Computed values

Q: What does PET-OMAD-S (machine-learned potential) give for ScPb3S4 [Pm-3m]?
A: The Voigt–Reuss–Hill shear modulus is 25.23 GPa, the Young's modulus E in the Hill approximation is 66.79 GPa, the largest normal-mode wavenumber at the simulation cell's Brillouin-zone center is 185.2 cm⁻¹, the Poisson's ratio (Voigt–Reuss–Hill average) is 0.324, the polycrystalline longitudinal sound velocity is 3.730 km s⁻¹ and the vt (polycrystal) is 1.904 km s⁻¹.

Task: estimate the PET-OMAD-S (machine-learned potential) result for MgCu2-type BaPd2.
Answer: Voigt–Reuss–Hill shear modulus 29.09 GPa, Young's modulus E in the Hill approximation 77.93 GPa, elastic stiffness constant C11 108.5 GPa, elastic stiffness constant C12 67.08 GPa, elastic stiffness constant C44 36.50 GPa and Poisson's ratio (Voigt–Reuss–Hill average) 0.339

Q: What does PET-OMAD-S (machine-learned potential) give for 3R-InCuO2?
A: The Voigt–Reuss–Hill shear modulus is 32.90 GPa, the Young's modulus E in the Hill approximation is 91.15 GPa, the elastic stiffness constant C11 is 176.1 GPa, the elastic stiffness constant C12 is 80.08 GPa, the elastic stiffness constant C13 is 101.5 GPa and the elastic stiffness constant C33 is 332.3 GPa.

Q: What does GFN1-xTB (tight binding) give for Al3P2As [P3m1]?
A: The Voigt–Reuss–Hill shear modulus is 34.53 GPa, the Young's modulus E in the Hill approximation is 88.83 GPa, the elastic stiffness constant C11 is 123.6 GPa, the elastic stiffness constant C12 is 46.45 GPa, the elastic stiffness constant C13 is 38.03 GPa and the elastic stiffness constant C33 is 131.4 GPa.

Q: What does PBEsol give for In2AlN3 [P-3m1]?
A: The Voigt–Reuss–Hill shear modulus is 117.2 GPa, the Young's modulus E in the Hill approximation is 294.6 GPa, the elastic stiffness constant C11 is 367.1 GPa, the elastic stiffness constant C12 is 136.2 GPa and the elastic stiffness constant C13 is 96.45 GPa.

Task: estimate the PBEsol result for wurtzite InN [P63mc] (+1.2% biaxial strain in the (0001) plane).
Answer: Voigt–Reuss–Hill shear modulus 54.39 GPa, Young's modulus E in the Hill approximation 142.8 GPa, elastic stiffness constant C11 207.0 GPa, elastic stiffness constant C12 97.33 GPa, elastic stiffness constant C13 83.13 GPa and elastic stiffness constant C33 201.9 GPa
Measurements on InN (P63mc) find a C11 of 225 GPa (film, grazing-incidence inelastic x-ray scattering), a C13 of 108 GPa (film, grazing-incidence inelastic x-ray scattering) and a C33 of 265 GPa (film, grazing-incidence inelastic x-ray scattering). Measurements on unstrained InN (wurtzite, P63mc) find a C12 of 104 GPa (300 K).

Task: estimate the PBEsol result for In4As3N [P-43m].
Answer: Voigt–Reuss–Hill shear modulus 25.30 GPa, Young's modulus E in the Hill approximation 67.47 GPa, largest normal-mode wavenumber at the simulation cell's Brillouin-zone center 408.9 cm⁻¹, mixing enthalpy with respect to F-43m InAs and F-43m InN 125.4 meV per atom, Poisson's ratio (Voigt–Reuss–Hill average) 0.333 and calculated Vickers hardness (empirical relation) 3.821 GPa

Task: estimate the PET-OMAD-S (machine-learned potential) result for NiAs-type PtSn [P6_3/mmc] (P = 4 GPa).
Answer: Voigt–Reuss–Hill shear modulus 48.05 GPa, Young's modulus E in the Hill approximation 130.8 GPa, elastic stiffness constant C11 195.0 GPa, elastic stiffness constant C12 144.6 GPa, elastic stiffness constant C13 108.3 GPa and elastic stiffness constant C33 309.6 GPa

Task: estimate the PET-MAD-S 1.6 (machine-learned potential) result for AlWRuC [P-6m2].
Answer: Voigt–Reuss–Hill shear modulus 104.0 GPa, Young's modulus E in the Hill approximation 273.1 GPa, elastic stiffness constant C11 394.5 GPa, elastic stiffness constant C12 108.1 GPa, elastic stiffness constant C13 183.3 GPa and elastic stiffness constant C33 487.3 GPa

Task: estimate the LDA result for K2Mg2SbP [Imma].
Answer: Voigt–Reuss–Hill shear modulus 17.78 GPa, Young's modulus E in the Hill approximation 44.47 GPa, largest normal-mode wavenumber at the simulation cell's Brillouin-zone center 323.4 cm⁻¹, mixing enthalpy with respect to P4/nmm KMgSb and P4/nmm KMgP 19.1 meV per atom, Poisson's ratio (Voigt–Reuss–Hill average) 0.251 and polycrystalline longitudinal sound velocity 4.298 km s⁻¹

Q: What does PET-OMAD-S (machine-learned potential) give for CaPb3Te4 [Pm-3m]?
A: The Voigt–Reuss–Hill shear modulus is 21.08 GPa, the Young's modulus E in the Hill approximation is 54.15 GPa, the largest normal-mode wavenumber at the simulation cell's Brillouin-zone center is 142.8 cm⁻¹, the mixing enthalpy with respect to Fm-3m CaTe and Fm-3m PbTe is 8.381 meV per atom, the Poisson's ratio (Voigt–Reuss–Hill average) is 0.284 and the polycrystalline longitudinal sound velocity is 3.081 km s⁻¹.

Q: What does PBEsol give for KI [Fm-3m]?
A: The Voigt–Reuss–Hill shear modulus is 6.12 GPa, the Young's modulus E in the Hill approximation is 15.75 GPa, the elastic stiffness constant C11 is 29.70 GPa, the elastic stiffness constant C12 is 3.50 GPa and the elastic stiffness constant C44 is 3.48 GPa.
Experiment gives it a shear modulus of 5.8 GPa (polycrystal, 298 K), a Young's modulus of 14 GPa, a C11 of 26.16 GPa (fcc, single crystal, 300 K, isothermal, converted from adiabatic, ultrasonic), a C12 of 4.36 GPa (NaCl type, single crystal, 298 K) and a C44 of 3.7 GPa (295 K).

Task: estimate the PBEsol result for AlH3 [R-3c].
Answer: Voigt–Reuss–Hill shear modulus 47.30 GPa, Young's modulus E in the Hill approximation 99.86 GPa, elastic stiffness constant C11 86.75 GPa, elastic stiffness constant C12 -9.58 GPa and elastic stiffness constant C13 19.23 GPa

Q: What does MACE-MPA-0 (machine-learned potential) give for V3MoAl2N2 [P3m1]?
A: The Voigt–Reuss–Hill shear modulus is 94.06 GPa, the Young's modulus E in the Hill approximation is 245.7 GPa, the elastic stiffness constant C11 is 312.7 GPa, the elastic stiffness constant C12 is 124.0 GPa, the elastic stiffness constant C13 is 174.2 GPa and the elastic stiffness constant C33 is 348.0 GPa.

Task: estimate the PET-OMAD-S (machine-learned potential) result for rock salt TaC [Fm-3m] (P = 5 GPa).
Answer: Voigt–Reuss–Hill shear modulus 161.5 GPa, Young's modulus E in the Hill approximation 416.1 GPa, elastic stiffness constant C11 709.1 GPa, elastic stiffness constant C12 136.8 GPa, elastic stiffness constant C44 108.0 GPa and Poisson's ratio (Voigt–Reuss–Hill average) 0.288
In experiments on TaC (B1, Fm-3m) at ambient pressure, the shear modulus is 220 GPa (300 K), the C11 is 550 GPa (single crystal, neutron data), the C12 is 150 GPa (single crystal, neutron data) and the C44 is 190 GPa (single crystal, neutron data). In experiments on TaC (Fm-3m) at ambient pressure, the Young's modulus is 560 GPa and the Poisson's ratio is 0.24 (experiment of Brown et al. 1966).

Task: estimate the PET-OMAD-S (machine-learned potential) result for NaYO2 [R-3m].
Answer: Voigt–Reuss–Hill shear modulus 47.91 GPa, Young's modulus E in the Hill approximation 121.0 GPa, elastic stiffness constant C11 219.5 GPa, elastic stiffness constant C12 60.77 GPa, elastic stiffness constant C13 33.56 GPa and elastic stiffness constant C33 115.3 GPa

Task: estimate the PBEsol result for antifluorite Li2S [Fm-3m].
Answer: Voigt–Reuss–Hill shear modulus 33.62 GPa, Young's modulus E in the Hill approximation 79.66 GPa, elastic stiffness constant C11 85.85 GPa, elastic stiffness constant C12 20.23 GPa and elastic stiffness constant C44 34.17 GPa

Q: What does PBEsol give for Al3BN2P2 [P-4m2]?
A: The Voigt–Reuss–Hill shear modulus is 92.82 GPa, the Young's modulus E in the Hill approximation is 231.3 GPa, the elastic stiffness constant C11 is 302.1 GPa, the elastic stiffness constant C12 is 45.14 GPa and the elastic stiffness constant C13 is 115.3 GPa.

Task: estimate the PET-MAD-S 1.6 (machine-learned potential) result for Nb6SnPb [Pm-3].
Answer: Voigt–Reuss–Hill shear modulus 57.82 GPa, Young's modulus E in the Hill approximation 152.3 GPa, largest normal-mode wavenumber at the simulation cell's Brillouin-zone center 196.4 cm⁻¹, Poisson's ratio (Voigt–Reuss–Hill average) 0.318, polycrystalline longitudinal sound velocity 4.731 km s⁻¹ and vt (polycrystal) 2.447 km s⁻¹

Task: estimate the PET-OMAD-S (machine-learned potential) result for half-Heusler HfNiSn [F-43m].
Answer: Voigt–Reuss–Hill shear modulus 70.10 GPa, Young's modulus E in the Hill approximation 176.7 GPa, elastic stiffness constant C11 234.7 GPa, elastic stiffness constant C12 66.72 GPa, elastic stiffness constant C44 62.10 GPa and Poisson's ratio (Voigt–Reuss–Hill average) 0.260
As measured, it has a shear modulus of 65.9 GPa (half-Heusler, isotropic polycrystal, printed as c44, RUS), a Young's modulus of 161.1 GPa (half-Heusler, polycrystal, RUS) and a Poisson's ratio of 0.223 (half-Heusler, polycrystal, hot-pressed).

Q: What does PET-OMAD-S (machine-learned potential) give for Hf2TiN3 [I4/mmm]?
A: The Voigt–Reuss–Hill shear modulus is 157.1 GPa, the Young's modulus E in the Hill approximation is 392.9 GPa, the elastic stiffness constant C11 is 480.2 GPa, the elastic stiffness constant C12 is 221.6 GPa, the elastic stiffness constant C13 is 116.6 GPa and the elastic stiffness constant C33 is 500.4 GPa.

Q: What does PBEsol give for Pb2SnSTe2 [P-3m1]?
A: The Voigt–Reuss–Hill shear modulus is 29.46 GPa, the Young's modulus E in the Hill approximation is 73.93 GPa, the elastic stiffness constant C11 is 88.15 GPa, the elastic stiffness constant C12 is 24.96 GPa, the elastic stiffness constant C13 is 38.83 GPa and the elastic stiffness constant C33 is 70.83 GPa.

Q: What does PET-OMAD-S (machine-learned potential) give for GaAlP2 [P-4m2]?
A: The Voigt–Reuss–Hill shear modulus is 43.53 GPa, the Young's modulus E in the Hill approximation is 110.7 GPa, the elastic stiffness constant C11 is 147.6 GPa, the elastic stiffness constant C12 is 32.63 GPa, the elastic stiffness constant C13 is 60.88 GPa and the elastic stiffness constant C33 is 120.3 GPa.

Q: What does PET-OMAD-S (machine-learned potential) give for GaAlSb2 [R-3m]?
A: The Voigt–Reuss–Hill shear modulus is 18.98 GPa, the Young's modulus E in the Hill approximation is 51.51 GPa, the elastic stiffness constant C11 is 85.35 GPa, the elastic stiffness constant C12 is 38.86 GPa, the elastic stiffness constant C13 is 55.16 GPa and the elastic stiffness constant C33 is 71.16 GPa.

Q: What does MACE-MPA-0 (machine-learned potential) give for MoCu2Al [F-43m]?
A: The Voigt–Reuss–Hill shear modulus is 30.23 GPa, the Young's modulus E in the Hill approximation is 85.40 GPa, the elastic stiffness constant C11 is 168.1 GPa, the elastic stiffness constant C12 is 159.4 GPa, the elastic stiffness constant C44 is 81.13 GPa and the Poisson's ratio (Voigt–Reuss–Hill average) is 0.412.

Task: estimate the PBEsol result for HgAs2O6 [P-31m].
Answer: Voigt–Reuss–Hill shear modulus 42.15 GPa, Young's modulus E in the Hill approximation 114.8 GPa, elastic stiffness constant C11 299.2 GPa, elastic stiffness constant C12 145.8 GPa, elastic stiffness constant C13 77.23 GPa and elastic stiffness constant C33 154.0 GPa

Q: What does PBEsol give for InSc2N3 [I-4m2]?
A: The Voigt–Reuss–Hill shear modulus is 45.24 GPa, the Young's modulus E in the Hill approximation is 122.9 GPa, the elastic stiffness constant C11 is 230.6 GPa, the elastic stiffness constant C12 is 81.19 GPa and the elastic stiffness constant C13 is 127.0 GPa.

Task: estimate the PBE result for Al2SbP [P-4m2].
Answer: Voigt–Reuss–Hill shear modulus 36.21 GPa, Young's modulus E in the Hill approximation 91.15 GPa, largest normal-mode wavenumber at the simulation cell's Brillouin-zone center 372.5 cm⁻¹, mixing enthalpy with respect to F-43m AlSb and F-43m AlP 76.05 meV per atom, Poisson's ratio (Voigt–Reuss–Hill average) 0.259 and polycrystalline longitudinal sound velocity 5.714 km s⁻¹

Q: What does PET-OMAD-S (machine-learned potential) give for InAl2As2Sb [I-4m2]?
A: The Voigt–Reuss–Hill shear modulus is 28.92 GPa, the Young's modulus E in the Hill approximation is 74.13 GPa, the elastic stiffness constant C11 is 103.0 GPa, the elastic stiffness constant C12 is 23.19 GPa, the elastic stiffness constant C13 is 43.67 GPa and the elastic stiffness constant C33 is 82.01 GPa.

Q: What does PBE give for InAl2NAs2 [I-4m2]?
A: The Voigt–Reuss–Hill shear modulus is 36.13 GPa, the Young's modulus E in the Hill approximation is 94.14 GPa, the elastic stiffness constant C11 is 139.6 GPa, the elastic stiffness constant C12 is 61.76 GPa, the elastic stiffness constant C13 is 60.02 GPa and the elastic stiffness constant C33 is 91.05 GPa.

Task: estimate the PBEsol result for ScInN2 [P3m1] ((0001) biaxial strain, ε = -1%).
Answer: Voigt–Reuss–Hill shear modulus 47.19 GPa, Young's modulus E in the Hill approximation 127.9 GPa, elastic stiffness constant C11 230.7 GPa, elastic stiffness constant C12 129.5 GPa and elastic stiffness constant C13 109.5 GPa

Task: estimate the PBEsol result for zinc blende BeSe (-1.2% strain applied along the [110] axis).
Answer: Voigt–Reuss–Hill shear modulus 54.23 GPa, Young's modulus E in the Hill approximation 133.4 GPa, E_strain 1.213 meV per atom, σ_uniaxial (tensile > 0) -1.709 GPa and Poisson's ratio (Voigt–Reuss–Hill average) 0.230